C8H10O4 (P-1): theory against experiment

Volume
- calculated, r²SCAN+rVV10: 8.54 Å³/atom
- experiment: 9.17 Å³/atom (173 K, diffraction)